Simulation summary

optB88-vdW gives ZrSn2S4Se2 (space group P3m1) (+3% uniaxial strain along [11-20]) a cell volume per atom of 24.8 A^3/atom. DFT-PBEsol predicts that rhombohedral Co (space group R3̄m) has a lowest q = 0 optical phonon frequency ν_opt (minus sign if imaginary) of 136.8 cm-1. PET-MAD-S 1.6 (machine-learned potential) predicts that MoSbAs (space group Cmc21) has a G_Hill of 97.76 GPa, an E_VRH of 234.1 GPa, a Poisson's ratio (Voigt–Reuss–Hill average) of 0.197, a longitudinal wave speed cL in a polycrystal of 5.598 km/s, a polycrystalline transverse sound velocity of 3.438 km/s and a ΘD (elastic) of 419.1 K. DFT-PBEsol predicts that Cu3TaSe3Te (space group R3m) has a mean electronic dielectric constant ε∞ of 8.151 and a polarization-averaged long-wavelength refractive index of 2.855. r²SCAN+rVV10 gives trigonal Sn₆SiC (space group P3m1) an average DOS within approximately ±0.2 eV of the Fermi level of 0.249 states/eV per atom. DFT (LDA) gives orthorhombic cobalt gallium boride Co₃Ga₂B₂ (space group Cmmm) (using the Co₃Al₂B₂ cell parameters) an average DOS within approximately ±0.2 eV of the Fermi level of 0.652 states/eV per atom. DFT-HSE06 predicts that Ba2N2Cl (space group C2/c) (remark: doubtful: a missing or small moment may come from starting with too little spin, or none) has an average DOS within approximately ±0.4 eV of the Fermi level of 0.163 states/eV per atom. Measurements on Pt3Al (phase not stated) find a density of 17.453 g/cm³ (X-ray). DFT-r2SCAN gives D0c Pt₃Al an a-axis lattice constant of 5.472 Å, a unit-cell edge length c of 7.883 Å, a density of 17.23 g/cm³, a mean distance to the closest neighbouring atom of 2.599 Å and an average distance d_avg from Al to the 12 nearest atoms of 2.759 Å. DFT-HSE06 gives Al2AsSb (space group R3m) (remark: doubtful: it includes the strain energy of another functional's geometry) a formation enthalpy of -0.42 eV atom⁻¹. DFT-r2SCAN gives Al5As3Sb2 (space group I-4m2) a density of 3.947 g/cm³, a mean distance to the closest neighbouring atom of 2.533 Å, an a-axis lattice constant of 4.161 Å, a unit-cell edge length c of 29.31 Å and an average Al-site bond length (4 nearest neighbors) of 2.547 Å. DFT-PBEsol predicts that orthorhombic Zr₄Nb₄AlGa₃ intermetallic (space group Amm2) (remark: doubtful: the cell and its end members may not have kept one structure) has an enthalpy of mixing ΔH_mix from the I4/mmm end members ZrNbGa and ZrNbAl of 0.935 meV atom⁻¹. OFR2 gives Sr2Fe2OSe2F2 (space group I4/mmm) a cell volume per atom of 16.8 A^3/atom. When Rb2SnCl6 (Fm-3m) is measured, the optical gap is 4.42 eV (powder, diffuse reflectance). DFT-HSE06 predicts that Rb2SnCl6 (space group P-3m1) has a calculated energy band gap of 4.06 eV. BEEF-vdW gives orthorhombic LaGa₂Al₂ intermetallic (space group Fmmm) an average DOS within approximately ±0.4 eV of the Fermi level of 0.458 states/eV per atom. MS0 predicts that orthorhombic Fr₂Rb₆Te₃Se (space group Fmm2) has a cell volume per atom of 52.9 A^3/atom. PBEsol+D4+SOC predicts that rhombohedral rubidium potassium silver antimonide RbK₄AgSb₂ (space group R3̄m) has a bulk modulus B0 of 17 GPa.